Computed values

## cubic Cu4IrTi [F-43m, cubic]
PET-OMAD-S (machine-learned potential) results
longitudinal speed of sound in a polycrystal: 5.069 km/s
transverse speed of sound in a polycrystal: 2.495 km/s
elastic Debye temperature: 361.7 K

## cubic CuRuScSn [F-43m, cubic], on the lattice of ScCoCuSn
PET-OMat-S (machine-learned potential) results
longitudinal speed of sound in a polycrystal: 4.990 km/s
transverse speed of sound in a polycrystal: 1.982 km/s
elastic Debye temperature: 266.9 K

## IrGe [P63/mmc]
PBEsol results
longitudinal speed of sound in a polycrystal: 4.699 km/s
transverse speed of sound in a polycrystal: 2.281 km/s
elastic Debye temperature: 302.8 K
experimental value: IrGe (orthorhombic MnP-type, Pnma): Debye temperature 158 K (ceramic, calorimetric, low-temperature specific heat fit below 6 K)

## Mn3Ge [Pm-3n], on the lattice of Mo3Ge
MACE-MPA-0 (machine-learned potential) results
longitudinal speed of sound in a polycrystal: 3.278 km/s
transverse speed of sound in a polycrystal: 2.448 km/s
elastic Debye temperature: 315.3 K